optB88-vdW predicts that LuGa2AlSe6 (R3) has a formation energy per atom of -0.90 eV/atom.
GGA-PBEsol predicts that HfTiO4 (P-4m2) has a unit-cell edge length a of 3.467 Å, a length of lattice vector c of 5.112 Å, a crystal density of 7.846 g/cm^3 and an average nearest-neighbor distance ⟨d<sub>NN</sub>⟩ of 1.977 Å. In experiments on HfTiO4 (Pbcn), the density is 7.21 g/cm³.
GGA-PBEsol predicts that ordered Hf<sub>0.5</sub>Zr<sub>0.5</sub>GeO<sub>4</sub> (Pm) has an orientationally averaged effective hole mass (harmonic average) of 2.185 m₀.
CHGNet 0.3.0 (machine-learned potential) gives NaO<sub>4</sub>I (I4<sub>1</sub>/a) a cell volume per atom of 14.4 A^3/atom. As measured, NaO4I (I41/a) has a volume of 14.18 Å³/atom (diffraction).
DFT-LDA predicts that ordered GaAs<sub>0.75</sub>P<sub>0.25</sub> (Cm) has a cell volume per atom of 21.5 A^3/atom.
GGA-PBEsol predicts that cubic double perovskite MgSr<sub>2</sub>TeO<sub>6</sub> has a cell volume per atom of 12.4 A^3/atom.
GGA-PBE predicts that Sr<sub>2</sub>NbRuO<sub>6</sub> (I4/m) has a density of states within about 0.2 eV of the Fermi energy of 0.327 states/eV per atom, an electron spin polarization in an energy window around E<sub>F</sub> of -81.63 % and a maximum local spin moment of 0.648 μB.
r²SCAN gives LiSn<sub>2</sub>As<sub>2</sub> (R-3m) a cell volume per atom of 23.7 A^3/atom.
r²SCAN predicts that ordered InP<sub>0.375</sub>As<sub>0.625</sub> (Pm) ((001) in-plane biaxial strain of -2%) has a calculated energy gap of 0.43 eV.
GLLB-SC predicts that osmium diantimonide (OsSb<sub>2</sub>) (Pnnm) (ε_[100] = +1%, uniaxial) has an electron band mass of 0.61 m₀.
GGA-PBEsol gives FeCo<sub>2</sub>Ni (P4/mmm) ((001) in-plane biaxial strain of +3.6%) a lattice strain perpendicular to the (001) planes of -4.491 %.
GFN1-xTB (tight binding) gives Ag<sub>3</sub>AuI<sub>4</sub> (P3m1) ((0001) in-plane biaxial strain of -1%) (remark: doubtful: it relaxed to a cell whose proportions differ from the given one's by over 8%) a cell volume per atom of 33.1 A^3/atom.
GGA-PBE gives L12 Ag<sub>3</sub>In (ε_[001] = +1%, uniaxial) a calculated energy gap of 0.00 eV.
GGA-PBEsol predicts that a freestanding sheet of germanium (Ge) (remark: doubtful) has a density of states within about 0.2 eV of the Fermi energy of 0.141 states/eV per atom.
r²SCAN+rVV10 predicts that TiMo<sub>2</sub>TaSe<sub>8</sub> (Pmm2) (lattice parameters set to TiMo<sub>2</sub>TaS<sub>8</sub> values) has an average nearest-neighbor distance ⟨d<sub>NN</sub>⟩ of 2.502 Å and an average Se-site bond length (3 nearest neighbors) of 2.513 Å.
MS2 gives a sheet of VS2 (+3% uniaxial strain in its plane, at right angles to a shortest lattice vector) a calculated energy gap of 0.30 eV.
GGA-PBE predicts that titanium monosilicide (TiSi) (Cmmm) ((001) in-plane biaxial strain of +1%) has a cell volume per atom of 14.8 A^3/atom.
GGA-PBEsol predicts that CdMnSe<sub>2</sub> (R-3m) ((0001) in-plane biaxial strain of -1.2%) has a unit-cell edge length a of 3.816 Å, a length of lattice vector c of 19.41 Å, a crystal density of 6.620 g/cm^3, an average nearest-neighbor distance ⟨d<sub>NN</sub>⟩ of 2.696 Å, a distance from cadmium to the closest atom in its first coordination shell of 2.815 Å and a longest Cd–neighbour distance in the first coordination sphere of 2.815 Å.
vdW-DF2 predicts that a freestanding sheet of HfTaTe<sub>4</sub> (biaxially strained in plane by +3%) has a density of states within about 0.2 eV of the Fermi energy of 0.564 states/eV per atom.
PET-OMat-S (machine-learned potential) gives CoAg (Pm-3m) (remark: without LO-TO splitting) a highest-frequency Γ mode without LO–TO splitting of 207 cm^-1.
GGA-PBEsol gives ordered Zr<sub>0.25</sub>Ti<sub>0.75</sub>O<sub>2</sub> (Pm) (+2% strain along [100], no Poisson relaxation) an E<sub>strain</sub> of 2.424 meV per atom and a uniaxial normal stress (compression negative) of 2.557 GPa.
PET-OMAD-S+D3(BJ) (machine-learned potential) gives W4S5Se3 (Pm) (Pm order with 54% unlike pairs) a cell volume per atom of 17.5 A^3/atom.
r²SCAN predicts that TaMo<sub>2</sub>N<sub>3</sub> (P-3m1) (3 GPa) has a density of states within about 0.2 eV of the Fermi energy of 0.544 states/eV per atom.
PBE+U gives EuInAl<sub>3</sub> (Imma) a cell volume per atom of 22.3 A^3/atom.
Stillinger-Weber (force field) gives Zn2HgTe3 (Imm2) (remark: without LO-TO splitting) a highest-frequency Γ mode without LO–TO splitting of 271 cm^-1.
GGA-PBEsol predicts that Y<sub>3</sub>Sc<sub>2</sub>InN<sub>6</sub> (Cm) ((001)-plane biaxial strain: +2%, cell clamped out of plane) has an average nearest-neighbor distance ⟨d<sub>NN</sub>⟩ of 2.310 Å, a distance from indium to the closest atom in its first coordination shell of 2.302 Å and a longest In–neighbour distance in the first coordination sphere of 2.582 Å.
HSE gives ScInO3 (R3c) (on the lattice of InGaO3) a calculated energy gap of 5.03 eV.
LAK predicts that Ti3Mo3Al2C4 (P3m1) (at 2.5 GPa) has a density of states within about 0.4 eV of the Fermi energy of 0.394 states/eV per atom.
PET-OMat-S+D3(BJ) (machine-learned potential) gives phosphorus tribromide (PBr<sub>3</sub>) (P6<sub>3</sub>) ((0001) in-plane biaxial strain of +0.5%) a cell volume per atom of 33.4 A^3/atom.
PET-MAD-S 1.6 (machine-learned potential) gives NiAs-type nickel(II) selenide ((11-20) in-plane biaxial strain of -2%) a cell volume per atom of 14.9 A^3/atom. Measurements on unstrained NiSe (P63/mmc) find a volume of 15.51 Å³/atom (diffraction).
GGA-PBE predicts that Ni2H (R-3m) (-1% uniaxial strain along [0001]) has a cell volume per atom of 7.9 A^3/atom.
SCAN gives Mg<sub>2</sub>TiGeO<sub>6</sub> (R3) (ε_[0001] = -0.8%, uniaxial) an orientationally averaged effective hole mass (harmonic average) of 1.639 m₀.